{"compound": "trigonal ZnS", "space_group": "P3m1", "system": "-1% biaxial strain in the (10-10) plane", "method": "HSE06 hybrid DFT", "remark": "without LO-TO splitting", "highest optical phonon frequency at Γ [1/cm]": 349, "measured": "unstrained ZnS (F-43m): highest zone-centre phonon 278 cm⁻¹ (at 16 K, by Raman scattering)"}
{"compound": "rhombohedral H6O2ICl", "space_group": "R3m", "system": "-2% biaxial strain in the (0001) plane", "method": "optB88-vdW", "remark": "doubtful: it relaxed to a cell whose proportions differ from the given one's by over 8%; without LO-TO splitting", "highest optical phonon frequency at Γ [1/cm]": 2817}